{"compound": "orthorhombic In2O3", "space_group": "Pnnm", "expt.": "In2O3 (R-3c): volume 12.61 Å³/atom (diffraction)", "method": "GGA-PBEsol", "volume [Å³ per atom]": 18}